DFT results

InGaMgO4 (space group R3m) | GGA-PBE | calculated band-gap energy: 1.93 eV
PbCd4Se5 (space group Imm2) | WC | directional harmonic mean hole mass ⟨1/m$_h$*⟩⁻¹: 1.798 mₑ
orthorhombic potassium niobate | GGA-PBEsol | mass per unit volume: 4.659 g/cm^3 | mean nearest-neighbour distance: 2.077 Å | a: 3.963 Å | lattice parameter b: 5.682 Å | cell length c: 5.698 Å | minimum nearest-neighbour distance for Nb: 1.886 Å; vs measured: density = 4.617 g/cm³ (orthorhombic), a = 3.971, b = 5.693, c = 5.713 Å (orthorhombic perovskite, ceramic, 300 K, Amm2 setting, X-ray diffraction, on the paper's own axes)
PbTi2SnO6 (space group R32) | GGA-PBEsol | calculated lowest direct band-gap energy E$_{dir}$: 1.023 eV
Ge$_6$SiSn$_5$ (space group P3m1) | GGA-PBEsol | V/N: 27.3 Å³ per atom
Co$_6$Ge$_3$MgSi$_3$ (space group P-6m2), +2.4% (0001) biaxial strain, out-of-plane dimension fixed | PET-OMat-S (machine-learned potential) | E(ε) − E(0): 15.19 meV/atom | average in-plane normal stress (+ tensile, − compressive): 7.630 GPa
L10 NiFe (space group P4/mmm), +1.5% biaxial strain in the (100) plane | r²SCAN | N(E) within ~0.2 eV of E$_F$: 0.567 states/eV per atom | mean Fermi velocity ⟨v$_F$⟩: 5.445 10⁵ m/s | near-E$_F$ spin polarization: -55.66 % | maximum local spin moment: 2.888 Bohr magnetons; vs measured: unstrained Fe0.5Ni0.5 (alloy, Fm-3m): ordered moment = 2.54 μB (single crystal, for Fe, 300 K, disordered, neutron scattering)
AlLiZn (space group P4mm) | PET-MAD-S 1.6 (machine-learned potential) | E$_f$: -0.01 eV per atom
chromium trioxide (space group Ama2) | HSE06 | calculated lowest direct band-gap energy E$_{dir}$: 3.231 eV; vs measured: optical gap = 2.0 eV
ordered Ni$_2$Si$_{0.5}$Ge$_{0.5}$ (space group P-6m2) | RPBE | E$_f$: -0.35 eV per atom
Al4Sb3Bi (space group P-4m2), on the lattice of Ga4Sb3Bi | GGA-PBE | Hill-averaged shear modulus G$_H$: 27.31 GPa | E$_{VRH}$: 68.68 GPa | elastic stiffness c11: 88.45 GPa | elastic stiffness c12: 19.06 GPa | elastic stiffness c13: 34.78 GPa
Al$_3$Ni$_3$TiW (space group R3m) | GGA-PBE | N(E) within ~0.2 eV of E$_F$: 0.466 states/eV per atom